First-principles data

Measurements on unstrained MgKF3 (Pm-3m) find an electronic permittivity of 1.85 (single crystal, infrared reflectivity at room temperature) and a refractive index of 1.404 (powder, at 589 nm, grain immersion). With DFT (PBEsol), we obtain for parascandolaite (MgKF3) (uniaxial ε_[110] = +3%, ε⊥ = 0) a softest optical mode frequency at q = 0 (negative if unstable) of 124.2 cm^-1, a direction-averaged optical dielectric constant of 2.084 and a static refractive index n(0) averaged over directions of 1.444.
With DFT (PBEsol), we obtain for ZrN (space group P6_3/mmc) (+1.6% biaxial strain parallel to (0001)) a softest optical mode frequency at q = 0 (negative if unstable) of 171.1 cm^-1.